Computed values

Within DFT (LDA), cubic BeTe (beryllium telluride) (F$\bar{4}$3m) (at a pressure of 6 GPa) is found to have a Poisson's ratio (Voigt–Reuss–Hill average) of 0.269, a polycrystalline longitudinal sound velocity of 5.144 km/s, a transverse sound velocity v$_{t}$ of the polycrystalline aggregate of 2.890 km/s and a Debye temperature from elastic constants of 353.8 K.

Within DFT-PBEsol, Cs2LiBiCl6 (Fm-3m) is found to have a Poisson's ratio (Voigt–Reuss–Hill average) of 0.281, a polycrystalline longitudinal sound velocity of 3.075 km/s, a transverse sound velocity v$_{t}$ of the polycrystalline aggregate of 1.696 km/s and a Debye temperature from elastic constants of 183.5 K.

Within PET-OMAD-S (machine-learned potential), Cr3Si-type Nb$_{3}$Sb is found to have a Poisson's ratio (Voigt–Reuss–Hill average) of 0.286, a polycrystalline longitudinal sound velocity of 5.467 km/s, a transverse sound velocity v$_{t}$ of the polycrystalline aggregate of 2.995 km/s and a Debye temperature from elastic constants of 379.5 K. In experiments on it, the Debye temperature is 345 K (by calorimetry).

WMoIrAg (Pmm2) was studied in DFT-PBEsol, where its Poisson's ratio (Voigt–Reuss–Hill average) equals 0.303, its polycrystalline longitudinal sound velocity equals 5.315 km/s, its transverse sound velocity v$_{t}$ of the polycrystalline aggregate equals 2.823 km/s and its Debye temperature from elastic constants equals 380.2 K.

L12-ordered CuAu$_{3}$ was studied in DFT (LDA), where its Poisson's ratio (Voigt–Reuss–Hill average) equals 0.405, its polycrystalline longitudinal sound velocity equals 3.734 km/s, its transverse sound velocity v$_{t}$ of the polycrystalline aggregate equals 1.493 km/s and its Debye temperature from elastic constants equals 201.9 K.

Within DFT-PBEsol, cubic copper zinc phosphide CuZnP (F$\bar{4}$3m) is found to have a Poisson's ratio (Voigt–Reuss–Hill average) of 0.351, a polycrystalline longitudinal sound velocity of 5.128 km/s, a transverse sound velocity v$_{t}$ of the polycrystalline aggregate of 2.459 km/s and a Debye temperature from elastic constants of 336.8 K.

Within DFT-PBEsol, NaCl-type lanthanum monoselenide is found to have a Poisson's ratio (Voigt–Reuss–Hill average) of 0.303, a polycrystalline longitudinal sound velocity of 4.349 km/s, a transverse sound velocity v$_{t}$ of the polycrystalline aggregate of 2.313 km/s and a Debye temperature from elastic constants of 255.8 K. In the lab, it shows a Debye temperature of 231 K (NaCl type, calorimetric, from specific heat at helium temperatures).

vacancy-ordered double perovskite rubidium hexachloroplatinate was studied in DFT-r2SCAN, where its Poisson's ratio (Voigt–Reuss–Hill average) equals 0.259, its polycrystalline longitudinal sound velocity equals 2.687 km/s, its transverse sound velocity v$_{t}$ of the polycrystalline aggregate equals 1.532 km/s and its Debye temperature from elastic constants equals 167.9 K.